First-principles data

compound; space group; system; expt.; functional; mean atomic volume [Å3/atom]
BiTiSbO6; P-31c; -; -; HSE06; 13
GaSn2Br5; P-1; -; -; r2SCAN; 33
Cs2NaBP2; Immm; -; -; r2SCAN; 33
RbPdPb; P21/m; -; -; PBEsol; 32
Y3B4F2; Immm; -; -; r2SCAN; 13
LaBiO2Cl2; P4/nmm; -; -; r²SCAN+D4; 19
Sc2CuZn3; R-3m; -; -; r2SCAN; 16
BiI2Br; Imm2; -; -; r2SCAN; 43
Cs3AgO; P63/mmc; -; -; r²SCAN+rVV10; 38
YbZn2Ga2; I4/mmm; -; -; r2SCAN; 18
Y4N2Te3; C2/m; -; -; r2SCAN; 25
W2ReAlSi5; I4mm; -; -; r2SCAN; 13
Ra2SrHf3O9; P21/c; -; -; r2SCAN; 15
Zr7NbGa4; P-3m1; -; -; PBEsol; 19
NaSnP; P3m1; -; -; r²SCAN+rVV10; 25
Na3PO4; Pnma; -; -; r2SCAN; 14
LiAlH4; I-4; -; LiAlH4 (P21/c): volume 11.47 Å³/atom (diffraction); r²SCAN+rVV10; 14
HfBr2Cl2; P2/c; -; -; r²SCAN+rVV10; 30
LiPd3Sn2; P6/mmm; -; -; r2SCAN; 20
K2InSb2; Pnma; -; -; r²SCAN+rVV10; 38
MgZnO2; F-43m; -; -; r²SCAN+rVV10; 12
YBeBr; P-3m1; -; -; r²SCAN+rVV10; 23
ZnMnO2; Pmc2_1; -; -; r²SCAN+U; 13
La3Ir4Ga4; I-43m; -; -; r2SCAN; 21
Sr2PdH6; Fm-3m; -; -; r2SCAN; 12
Na2LiGaF6; R3; -; -; r2SCAN; 11
Hf2TiN2Cl2; R3m; -; -; r²SCAN+rVV10; 15
La3Ge2Br2Cl; C2/m; no spin; -; r²SCAN+rVV10; 29
KSr2Cu2; P-6m2; -; -; r2SCAN; 39
LiAl2Se3I; Cm; -; -; PBEsol; 26
PbBi2S4; Imma; -; PbBi2S4 (Pnma): volume 25.03 Å³/atom (diffraction); r²SCAN+rVV10; 27
InPO4; I41/amd; -; InPO4 (Cmcm): volume 11.75 Å³/atom (diffraction); HSE06; 11